1. ZrCoBi [F-43m], +2% uniaxial strain along [110], other dimensions held: HSE06 calculated E_g 1.22 eV
2. Ti2Sn2Te3SSe4 [P1, triclinic], +2.4% shear strain between [010] and [001]: HSE06 lowest zone-center optical phonon frequency (negative if imaginary) 30.03 1/cm
3. TlGeGaF6 [P3, trigonal]: PBEsol calculated lowest direct band-gap energy E_dir 4.339 eV
4. AuSCl [P-1, triclinic]: HSE06+D3(BJ) calculated E_g 1.11 eV
5. Y3ScO6 [R-3]: GW (G₀W₀@HSE06) calculated lowest direct band-gap energy E_dir 6.703 eV
6. LaY2Al9 [R-3m, rhombohedral]: revTPSS density of electronic states g(E) within roughly 0.4 eV on either side of the Fermi level 0.496 states/eV per atom
7. HfPt2Cu [P4/mmm, tetragonal]: PBEsol Debye temperature Θ_D from the average sound velocity 265.2 K
8. GeTiO4 [Cc, monoclinic]: r²SCAN calculated E_g 4.73 eV
9. MnPdNi10 [C2/m, monoclinic]: PBEsol (remark: without LO-TO splitting) highest-frequency Γ mode without LO–TO splitting 305 1/cm
10. Sn3S2Se [Cmcm, orthorhombic]: r2SCAN+rVV10 mean atomic volume 25.3 Å3/atom
11. AgY2Sc [P4/mmm, tetragonal], on the lattice of MgY2Sc: r²SCAN (ρλ)_ab 11.88 10⁻¹⁶ Ω m², c-axis resistivity scaling figure of merit (ρ_0λ) 17.09 10⁻¹⁶ Ω m²
12. Ta5Si [Cmmm, orthorhombic]: HSE06 calculated E_g 0.00 eV
13. Hf2CAs [P63/mmc, hexagonal]: LDA mean atomic volume 15.1 Å3/atom
14. CsSnH2Br [Cm]: HSE06 electron effective mass m* 0.50 m_0
15. strontium titanate [R3c, rhombohedral]: optB88-vdW enthalpy of formation -3.51 eV/atom [experiment: SrTiO3 (Pm-3m): formation enthalpy = -398.9 kcal/mol]
16. pyrite-type titanium dioxide [Pa-3, cubic]: MACE-MPA-0 (machine-learned potential) mean atomic volume 9.8 Å3/atom [experiment: TiO2 (P42/mnm): volume = 10.40 Å³/atom (diffraction)]